Calculated properties

Within CHGNet 0.3.0 (machine-learned potential), trigonal Cd₅ZnS₆ in P3m1 (+0.5% biaxial strain in the (0001) plane) is found to have a volume of 25 Å³ per atom.
Within HSE06@PBE, monoclinic SnGeSi₂O₈ in C2 (-1.2% biaxial strain in the (100) plane) is found to have a calculated smallest direct gap of 5.139 eV.
Within r²SCAN, thortveitite-type In2Ge2O7 in C2/m is found to have a lattice constant a of 6.707 Å, a lattice constant b of 8.842 Å, a lattice constant c of 4.955 Å, a density of 5.636 g/cm³, a mean distance to the nearest neighbour of 1.818 Å and a β of the conventional cell of 102.4 °. Experimentally, In2Ge2O7 (C2/m) has a = 6.647, b = 8.773, c = 4.918 Å (300 K, X-ray diffraction, on the paper's own axes).
trigonal NiAl₂ in P3̄m1 (-2.4% uniaxial strain along [0001]) was studied in PW91, where its density of states within about 0.2 eV of the Fermi level equals 0.405 states/eV per atom.
Within GGA-PBE, NaPSe2 in C2/m is found to have a calculated band gap of 0.7 eV.
NiCuAl2 in R3m was studied in LDA, where its density of states within about 0.2 eV of the Fermi level equals 0.465 states/eV per atom and its mean Fermi velocity equals 5.201 10⁵ m/s.
A sheet of As2Se3 (+0.8% biaxial strain in its plane) was studied in r²SCAN (remark: doubtful: it relaxed to a cell whose proportions differ from the given one's by over 8%), where its lowest optical phonon at the zone centre (negative if imaginary) equals 24.51 cm⁻¹.
orthorhombic TaVO₅ in Cmmm (at 4.5 GPa) was studied in GGA-PBEsol, where its density of states within about 0.4 eV of the Fermi level equals 0.132 states/eV per atom.
Within MACE-MPA-0 (machine-learned potential), B2 NiMn in Pm3̄m is found to have a volume of 13 Å³ per atom. Experiment gives it a volume of 13.23 Å³/atom (diffraction).
rhombohedral PtNi₃ in R3̄m (spins alternating (11-20) planes) was studied in GGA-PBEsol, where its density equals 13.05 g/cm³ and its mean distance to the nearest neighbour equals 2.460 Å.
LiCuO2 in C2/m (at 5 GPa) was studied in optB88-vdW, where its volume equals 9 Å³ per atom.
Within MACE-MPA-0 (machine-learned potential), orthorhombic Ti₄VCN₄ in Immm is found to have a lowest optical phonon at the zone centre (negative if imaginary) of 161.1 cm⁻¹.